{"compound": "Sb2Se3", "system": "2D form", "method": "DFT-PBEsol", "calculated band gap [eV]": 0.72}
{"compound": "PbSnO3", "space_group": "P4mm", "system": "in the unit cell of PbTiO3", "method": "hybrid DFT (HSE06)", "calculated band gap [eV]": 3.01, "observed": "unstrained PbSnO3 (Fd-3m): band gap = 2.8 eV (powder, UV-vis diffuse reflectance)"}
{"compound": "Pb4SnTe5", "space_group": "R-3m", "method": "hybrid DFT (HSE06)", "calculated band gap [eV]": 0.87, "observed": "Pb0.8Sn0.2Te (alloy, Fm-3m): band gap = 0.21 eV (300 K, p-type, electrolyte contact, near-surface region, capacitance-voltage extrapolation)"}
{"compound": "ZrTe2", "space_group": "P-3m1", "system": "+2% biaxial strain in the (0001) plane", "method": "DFT (r2SCAN)", "calculated band gap [eV]": 0.00}
{"compound": "RuTa3O8", "space_group": "R-3", "system": "in the unit cell of RuIr3O8", "method": "DFT-PBEsol", "calculated band gap [eV]": 0.00}
{"compound": "Zn3GeO4", "space_group": "Cm", "method": "DFT-PBE", "calculated band gap [eV]": 0.00}
{"compound": "Mg2ZnO3", "space_group": "P-3m1", "system": "(0001)-plane biaxial strain: -2.4%, cell clamped out of plane", "method": "DFT (r2SCAN)", "calculated band gap [eV]": 4.20}
{"compound": "SiF4", "system": "2D form", "method": "PBE0", "calculated band gap [eV]": 9.79}
{"compound": "Pt4Bi7Sb", "space_group": "R3", "system": "+3.6% shear strain between [1-100] and [11-20]", "method": "DFT-PBE", "calculated band gap [eV]": 0.00}
{"compound": "InGaSe2", "system": "sheet", "method": "hybrid DFT (HSE06)", "calculated band gap [eV]": 2.59}
{"compound": "Mg2ReB6", "space_group": "P6/mmm", "method": "DFT (r2SCAN)", "calculated band gap [eV]": 0.00}
{"compound": "ordered In0.5GaAl0.5Se3", "space_group": "R3", "method": "LAK", "calculated band gap [eV]": 0.25}